Computed values

crystal  symmetry  case  functional  calculated Eg [eV]  experiment
Ti2VPtN  P4/mmm  biaxially strained by -1.5% in the (110) plane, cell otherwise fixed  PBEsol+DMFT  0.00  -
Na3CrF6  P-31c  -  r2SCAN meta-GGA  3.77  -
SrPbGe2O6  Fm-3m  +1.5% uniaxial strain along [111]  SCAN0  2.26  -
Mo5Cr  C2/m  ε = +1% along [010], all other strain components zero  r2SCAN meta-GGA  0.00  -
ScTi4Tl5  P4/mmm  -  DFT (PBEsol)  0.00  -
Sr2ScO3F  P4/nmm  -  LAK  4.17  Sr2ScO3F (K2MgF4-type layered perovskite, I4/mmm): band gap 5.38 eV (powder, diffuse reflectance spectroscopy)
stibnite Sb2S3  -  -  TM  1.33  band gap 1.7 eV (antimonite)
Sc4CSeS2  P-1  -  DFT (PBEsol)  0.00  -
PbHgSe2  Amm2  under an applied pressure of 1 GPa  HSE06 hybrid DFT  0.00  -
HfPtS3Te  P3m1  -  r²SCAN+rVV10  0.45  -
ErTi2Ga4  I4/mmm  -  DFT (PBEsol)  0.00  -
HfS5  Cmcm  at the lattice parameters of TiS5  r2SCAN meta-GGA  0.00  -